At the r²SCAN-L level, ZnPtNi2N (space group P4/mmm) shows a mean density of states in a window of roughly ±0.4 eV centred on EF of 0.674 states/eV per atom. According to RS-DDH, Ga2AlPAs2 (space group P3m1, No. 156) has a calculated energy band gap of 1.73 eV. According to PBEsol, CaZn3Au4 (space group P4/mmm, No. 123) has a K0 of 102 GPa. At the TASK level, AsSeI (space group P2_1/m, No. 11) (remark: doubtful) shows a hole effective mass (harmonic mean over directions) of 1.046 m_e. According to HSE06, NiZnAs (space group F-43m, No. 216) (remark: doubtful: it includes the strain energy of another functional's geometry) has an enthalpy of formation of -0.29 eV/atom. According to MACE-MPA-0 (machine-learned potential), NbVPd2 (space group P4/mmm, No. 123) has a C44 of 105.5 GPa and a Hill-averaged Poisson ratio of 0.323. At the LDA level, MgCN2 (space group R-3m, No. 166) shows an atomic volume of 10.6 Å³ per atom. At the WC level, cubic Laves phase HfCr2 (remark: without LO-TO splitting) shows a maximum zone-center phonon frequency (no LO-TO splitting) of 362 cm⁻¹. According to HSE06+BSE, CaO (space group P6_3mc, No. 186) has a real part of the complex refractive index at 589 nm with excitonic effects of 1.945. In the lab, CaO (cubic, Fm-3m) shows a refractive index of 1.83 (at 589 nm, light microscopy). According to MACE-MPA-0 (machine-learned potential), Li2MgCdAs2 (space group P-4m2, No. 115) has a C44 of 30.60 GPa, a Hill-averaged Poisson ratio of 0.271, a longitudinal sound velocity vl (polycrystalline) of 4.782 km/s, a vt (polycrystal) of 2.678 km/s and a θD^el of 323.7 K. According to HSE06, Ge3Si5 (space group I-42m, No. 121) has an atomic volume of 21.1 Å³ per atom. At the vdW-DF-cx level, Y3Hf2ZrP6 (space group C2/m, No. 12) shows a mean density of states in a window of roughly ±0.4 eV centred on EF of 0.359 states/eV per atom. At the rMS-RPBEl level, TaAg2In (space group F-43m, No. 216) shows a mean density of states in a window of roughly ±0.2 eV centred on EF of 0.629 states/eV per atom and an average Fermi velocity of 3.190 10⁵ m/s. According to RPA@PBEsol, AuZn3 (space group Pm-3m) (remark: doubtful: it includes the strain energy of another functional's geometry) has an enthalpy of formation of -0.16 eV/atom. Measurements on AuZn3 (Pm-3n) find a formation enthalpy of -93.8 kJ/mol (298 K). According to GFN1-xTB (tight binding), SiC (space group Imm2, No. 44) (-0.8% biaxial strain in the (100) plane) has a calculated smallest valence-to-conduction band gap at the same k-point of 1.866 eV. In the lab, unstrained SiC (cubic, F-43m) shows a smallest direct gap of 6.0 eV (300 K). According to PET-OMAD-S (machine-learned potential), HfGeO4 (space group I4_1/amd, No. 141) has an atomic volume of 11.5 Å³ per atom. When HfGeO4 (I41/a) is measured, the volume is 10.34 Å³/atom (diffraction). According to r2SCAN, SnSi5C4Ge2 (space group P3m1, No. 156) has an enthalpy of formation of 0.30 eV/atom. According to r2SCAN, Zr2TiAu (space group P4/mmm, No. 123) (+1.6% biaxial strain in the (100) plane) has an atomic volume of 20.4 Å³ per atom. At the OFR2 level, CsCl-type TiRu (-4.5% uniaxial strain along [111]) shows a mean density of states in a window of roughly ±0.2 eV centred on EF of 0.237 states/eV per atom, an average Fermi velocity of 7.332 10⁵ m/s, an E_strained − E_unstrained of 25.89 meV/atom and a uniaxial tensile stress (negative in compression) of -13.11 GPa. According to r2SCAN, LaCoPoO6 (space group P312, No. 149) has an electron effective mass m* of 1.13 m_e. According to optB86b-vdW, Ba4H4At3Br (space group I4mm, No. 107) has an atomic volume of 28.7 Å³ per atom. At the SevenNet-0+D3(BJ) (machine-learned potential) level, KRbHgTe (space group F-43m) shows an atomic volume of 36.2 Å³ per atom. According to r2SCAN, Cu3C (space group P6_322, No. 182) has an atomic volume of 10.9 Å³ per atom. At the PET-MAD-S 1.6 (machine-learned potential) level, Na2ZrCl6 (space group I4/m, No. 87) shows a maximum zone-centre phonon frequency ω_max of the modelled cell of 332.3 cm⁻¹. According to DD-PBE0, CaAl2S4 (space group R-3m, No. 166) (+3% shear strain between [1-100] and [0001]) has a calculated energy band gap of 3.28 eV. In the lab, unstrained CaAl2S4 (Fddd) shows a band gap of 4.83 eV (single crystal, 13 K, optical absorption). According to PBEsol, Al4P3Sb (space group Amm2, No. 38) (-2.4% uniaxial strain along [100]) has an E_strained − E_unstrained of 4.489 meV/atom and a uniaxial tensile stress (negative in compression) of -2.494 GPa. At the PBE0 level, Zn4Si3GeN8 (space group P1, No. 1) shows a calculated energy band gap of 5.30 eV. At the HSE06 level, chalcopyrite-type ZnSiP2 (-3% uniaxial strain along [110], other dimensions held) shows a calculated energy band gap of 1.92 eV. Measurements on unstrained ZnSiP2 (I-42d) find a band gap of 2.13 eV (77 K, pseudodirect or indirect, weak, E perpendicular to c, possibly defect-related, absorption). At the r2SCAN level, Ga2AlAs3 (space group P3m1) (+3.6% biaxial strain in the (0001) plane) shows an E_strained − E_unstrained of 29.99 meV/atom and a mean biaxial stress (tension positive) of 5.472 GPa. At the optB88-vdW level, TiSSe (space group P-3m1) (remark: doubtful: it includes the strain energy of another functional's geometry) shows an enthalpy of formation of -1.35 eV/atom. At the LDA level, NbWRu6Si4 (space group I4/mmm, No. 139) (at 4 GPa) shows a mean density of states in a window of roughly ±0.4 eV centred on EF of 0.495 states/eV per atom. According to HSE06, CaGaGeH (space group P3m1, No. 156) (on the lattice of CaAlGeH) has a calculated smallest valence-to-conduction band gap at the same k-point of 1.495 eV.